Simulation summary

When BeO (P63mc) is measured, the volume is 6.90 Å³/atom (diffraction). bromellite (BeO) was studied in r2SCAN meta-GGA, where its mean atomic volume equals 6.9 Å3/atom.

Within HSE06 hybrid DFT, CdGa3Mg2Sc6 (Cmmm) is found to have an E_form of -0.42 eV/atom.

AgH6LiNaRh (P3m1) was studied in PET-OMat-S (machine-learned potential), where its E_form equals -0.23 eV/atom.

Within DFT (PBEsol), RuRh (P-6m2) is found to have a bulk modulus of 324 GPa.